First-principles data

Calculations on MoPtAl2 intermetallic [P4/mmm] (under biaxial strain of -1% in the (001) plane) with DFT (r2SCAN) (remark: without LO-TO splitting) yield a highest zone-center phonon of 360 cm-1. Calculations on the copper niobium oxide CuNbO3 [C2/m] (+2.4% (001) biaxial strain, out-of-plane dimension fixed) with DFT (r2SCAN) yield a lowest optical phonon at the zone centre (negative if imaginary) of 37.91 cm⁻¹. Calculations on KZrAsO5 [C2/c] with DFT (r2SCAN) yield a static dielectric constant of 17.4. With r2SCAN+D3(BJ)-ATM, we obtain for the cesium thallium oxide CsTlO2 [R-3m] (-2.25% (0001) biaxial strain, out-of-plane dimension fixed) (remark: without LO-TO splitting) a highest zone-center phonon of 441 cm-1. Calculations on the magnesium platinum zinc antimonide MgPt4ZnSb [P4/mmm] with DFT (PBEsol) yield a lowest optical phonon at the zone centre (negative if imaginary) of 72.42 cm⁻¹, a resistivity from phonons at 300 K (in the basal plane) of 6.787 μΩ cm, a resistivity from phonons at 300 K (along c) of 4.639 μΩ cm, an electron-phonon coupling constant λ of 0.225 and an electrons' mean free path at 300 K of 22.30 nm. Calculations on In5PAs4 [I-4] with DFT (PBEsol) yield a shear modulus (Hill average) of 27.27 GPa, a Young's modulus (Hill average) of 70.68 GPa, an elastic constant C11 of 88.11 GPa, an elastic constant C12 of 39.12 GPa, an elastic constant C13 of 45.84 GPa and an elastic constant C33 of 81.48 GPa. With AM05, we obtain for Ag5Sn intermetallic [C2] a formation energy of -0.03 eV/atom. With hybrid DFT (HSE06), we obtain for HgLaScCd intermetallic [F-43m] a bulk modulus of 62 GPa. With DFT (r2SCAN), we obtain for Sn5S2Se3 [R-3m] a volume of 26.1 Å³/atom. With DFT (r2SCAN), we obtain for LiTl intermetallic [Pm-3m] a volume of 20.5 Å³/atom. Measurements on it find a volume of 20.07 Å³/atom (diffraction). Calculations on W4Ti2C3Si3 [P3m1] with DFT (PBEsol) yield an elastic constant C33 of 478.4 GPa, an elastic constant C44 of 155.5 GPa, a Poisson's ratio (Hill average) of 0.265, a longitudinal speed of sound in a polycrystal of 6.417 km/s, a transverse speed of sound in a polycrystal of 3.626 km/s and an elastic Debye temperature of 518.1 K. Calculations on CsKP2O4 [C2] with DFT (r2SCAN) yield a theoretical band gap of 3.20 eV. Calculations on SnSb2Te4 [R-3m] (under biaxial strain of +1.2% in the (0001) plane) with hybrid DFT (HSE06) yield a theoretical smallest direct gap of 0.481 eV. Calculations on CaAl2Si2O8 [P-3] with AM05 (remark: without LO-TO splitting) yield a highest zone-center phonon of 1148 cm-1. Calculations on Heusler MnPd2Ge with hybrid DFT (HSE06) yield a theoretical band gap of 0.00 eV. Calculations on Ge5S2Se2Te [R3m] with HISS yield a theoretical band gap of 0.58 eV.